DFT results

When Cu2HgSnTe2Se2 (Fmm2) is calculated with HISS (remark: doubtful), the computed E_gap is 0.63 eV.

When Mg2Zn5O7 (R3m) is calculated with r2SCAN-L (remark: doubtful: it includes the strain energy of another functional's geometry), the formation energy from the elements is -1.92 eV per atom.

When Hf4TaW3Si4 (I-42m) is calculated with LDA, the average DOS within approximately ±0.4 eV of the Fermi level is 0.493 states/eV per atom.

We ran r2SCAN on HfV2In4 (I4/mmm) and found that its lowest optical phonon frequency at Γ (imaginary shown as negative) is 57.22 cm-1.

When IrNi5 (Cmmm) ((010) biaxial strain, ε = -0.75%) is calculated with r2SCAN+rVV10, the average DOS within approximately ±0.2 eV of the Fermi level is 1.132 states/eV per atom, the spin polarization around the Fermi energy is -67.58 % and the maximum site-projected spin moment is 0.853 Bohr magnetons.

When Rb2AgInCl6 (Fm-3m) (keeping the Rb2AgGaCl6 lattice) is calculated with PBEsol (remark: doubtful), the total (electronic + ionic) dielectric constant is 11.0.

We ran HSE06 on IrPt4 (I4/m) (+2% uniaxial strain along [110], other dimensions held) (remark: without LO-TO splitting) and found that its highest Γ-point phonon frequency is 172 cm-1.

When Ta2Cu (Fmmm) is calculated with PET-OMat-S (machine-learned potential) (remark: without LO-TO splitting), the highest Γ-point phonon frequency is 196 cm-1.

We ran r2SCAN+SOC on In3GaN3Sb (Pmm2) and found that its average DOS within approximately ±0.2 eV of the Fermi level is 0.131 states/eV per atom.

We ran PBEsol+D3(BJ) on monoclinic Cu2SiS3 (strained +5.4% in shear between [010] and [100]) and found that its strain energy is 5.927 meV/atom and its shearing stress (τ) is 2.030 GPa.

When GaAlB2P4 (Pm) ((100) biaxial strain, ε = -1.6%) is calculated with HSE06, the maximum first-shell P–neighbour separation r_max is 2.329 angstrom and the out-of-plane strain normal to (100) is 0.711 %.

When WN (P6_3/mmc) is calculated with HISS, the computed E_gap is 0.00 eV.

We ran PET-OMAD-S (machine-learned potential) on PbGe2Si2 (R3m) and found that its bulk modulus is 59 GPa.

When CsMgAgTe2 (Cmme) is calculated with r2SCAN+D3(BJ), the formation energy from the elements is -0.89 eV per atom.

When Pb4HgSSe4 (R3m) is calculated with r2SCAN (remark: doubtful), the harmonic mean of the directional hole effective masses is 0.273 m_0.

When Cu3SbTe4 (I-42m) is calculated with PET-OMAD-S (machine-learned potential), the cell volume per atom is 27.4 A^3/atom.

We ran EAM (force field) on Ti8Mo2NiPt (I4/mmm) and found that its cell volume per atom is 16.5 A^3/atom.

When SnGe2C (R3m) is calculated with BEEF-vdW, the cell volume per atom is 20.4 A^3/atom.

We ran PBEsol on CsO4Br (I4_1/amd) and found that its formation energy from the elements is -0.51 eV per atom.

When MgPt2Ni (Cmmm) (strained +6.75% in shear between [010] and [100]) is calculated with LDA, the net magnetization is 0.00 μ_B/atom.

When ZrPd2P2 (P-3m1) is calculated with r2SCAN, the formation energy from the elements is -0.91 eV per atom.

We ran r2SCAN+rVV10 on Mn2AlPb (I4mm) and found that its average DOS within approximately ±0.2 eV of the Fermi level is 0.730 states/eV per atom and its average band velocity magnitude at EF is 1.934 10⁵ m/s.

When BaSr2CaTe4 (P2/m) is calculated with r2SCAN, the unit cell dimension a is 8.236 angstrom, the b-axis lattice constant is 4.756 angstrom, the c is 8.243 angstrom, the density is 4.707 g cm⁻³, the average nearest-neighbor distance ⟨dNN⟩ is 3.334 angstrom and the lattice angle β of the conventional cell is 109.4 °.

We ran MS2 on ScAlTa2O8 (Imm2) and found that its computed lowest direct bandgap is 3.083 eV.

We ran MACE-MPA-0 (machine-learned potential) on DyYTi4Co4 (Cmmm) and found that its cell volume per atom is 17.1 A^3/atom.

When SrSnV2O8 (P-3m1) is calculated with PBEsol, the isotropic shear modulus μ (Hill approximation) is 23.31 GPa, the Young's modulus (Voigt–Reuss–Hill average) is 63.43 GPa, the ν (Hill average) is 0.360, the isotropic aggregate VS is 2.434 km/s and the elastic Debye temperature θD is 328.4 K.

When YSc2GaN4 (Pm) is calculated with HSE06, the computed lowest direct bandgap is 2.833 eV.

When SrNi3 (R-3m) is calculated with PBEsol, the formation energy from the elements is -0.02 eV per atom.

When CsRbK2Au2Sb2 (Pm) is calculated with PBEsol, the formation energy from the elements is -0.46 eV per atom.

When orthorhombic SiSe2 (Ibam) (at 0.5 GPa) is calculated with PET-MAD-S 1.6+D3(BJ) (machine-learned potential), the cell volume per atom is 27.1 A^3/atom. In the lab, SiSe2 (Ibam) at ambient pressure shows a volume of 28.28 Å³/atom (diffraction).

We ran HSE06 on Ca3Mg3Ag2Au4 (Cm) and found that its formation energy from the elements is -0.51 eV per atom.

We ran PET-OMat-S (machine-learned potential) on B3P2Sb (P3m1) (+1.5% (0001) biaxial strain, out-of-plane dimension fixed) and found that its strain energy is 6.325 meV/atom and its average of the two in-plane principal stresses (tension taken as positive) is 4.725 GPa.